Simulation summary

We ran HSE06 on MgO3Zn2 (P2_1/m) and found that its theoretical widest gap near the Fermi level is 3.662 eV and its theoretical gap between filled and empty levels is 3.662 eV. In the lab, MgO3Zn2 (alloy, P63mc) shows a band gap of 3.99 eV (film, optical transmission).